Simulation summary

| compound | space group | case | theory | computed smallest direct gap [eV] | experiment |
|---|---|---|---|---|---|
| Mg2HgZnS4 | P3m1 | (11-20) surface, 8.0 Å film | DFT (r2SCAN) | 2.498 | - |
| SnHfSe3 | P21/m | sheet, 1 layer | TASK | 0.970 | - |
| BeZnSe2 | Pmn21 | (100) surface, 9.5 Å film | HSEsol | 3.247 | - |
| Ca2PN3(001) slab | No. 64 | 5.6 Å thick layer | hybrid DFT (HSE06) | 3.142 | - |
| MgSn5Te6 | C2/m | (010) surface, 13.2 Å film | HISS | 1.089 | - |
| post-perovskite MgGeO3 | Cmcm | (110) surface, 5.4 Å film | HISS+SOC | 4.890 | bulk MgGeO3 (Pbca): optical gap = 5.68 eV (polycrystal, 295 K, diffuse reflectance) |
| AgCdInS3 | Cm | - | DFT (r2SCAN) | 0.602 | - |
| AgHg2AlSe4(100) slab | No. 121 | 15.0 Å thick layer | DFT (r2SCAN) | 1.102 | - |
| SnZnGe2O6 | C2/c | (001) surface, 10.6 Å film | hybrid DFT (HSE06) | 3.602 | - |
| CsAgS3(100) slab | No. 15 | 11.2 Å thick layer | hybrid DFT (HSE06) | 0.262 | - |
| GeSi2(001) slab | No. 53 | H-capped slab of thickness 11.0 Å | hybrid DFT (HSE06) | 1.629 | - |
| CoCl3 | C2/m | sheet, 3 layers | HISS | 4.081 | - |